DFT results

1. RhTe6Cl3 (R-3c): r²SCAN+D3(BJ) lattice constant a 14.40 angstrom, unit-cell parameter c 9.704 angstrom; vs lab value: a = 14.248 Å (single crystal, 293 K, single-crystal X-ray diffraction)
2. V2Pt3S3Se7 (Cm): HSE06+D3(BJ) theoretical energy gap 0.50 eV
3. TaRuAu(110) slab (I4mm), 4.7 Å thin film: DFT (r2SCAN) electron work function 4.85 eV
4. TaNb7AsP7 (P2), neutral Nb vacancy (site 3 of 5), 32-atom cell, from the pure elements: DFT (r2SCAN) formation energy 4.45 eV
5. Pt2In3 (P-3m1), substitutional Au impurity at the In site (Au_In) (11-fold site), 1-in-18 replacement: DFT (r2SCAN) N(E) within ~0.4 eV of E_F 0.242 states/eV per atom
6. Zr2SbP(11-20) slab (P6_3/mmc), 7.6 Å thin film: SevenNet-l3i5 (machine-learned potential) surface formation energy 1.42 J/m²
7. Ti4ZnGeC2(11-20) slab (P-6m2), 7.6 Å thin film: DFT (r2SCAN) N(E) within ~0.2 eV of E_F 0.607 states/eV per atom
8. Al5NP4 (I-4), neutral P-on-Al antisite (next to 4 P), 30-atom cell: TPSS net spin magnetic moment per cell 0.051 μ_B, maximum site-projected spin moment 0.005 μ_B